Simulation summary

Experiment gives TiH2 (I4/mmm) a volume of 7.25 Å³/atom (diffraction) and a formation enthalpy of -144 kJ/mol (the most negative of five values that differ by 15%). When ε-titanium hydride in I4/mmm (compare: elements) is calculated with RPBE, the V$_{RPBE}$ is 7.34 Å^3/atom and the formation energy computed using the RPBE functional is -0.395 eV/atom. When Al1 Na1 S2 in R$\bar{3}$m (compare: structure) is calculated with RPBE, the V$_{RPBE}$ is 18.90 Å^3/atom and the formation energy computed using the RPBE functional is -1.109 eV/atom.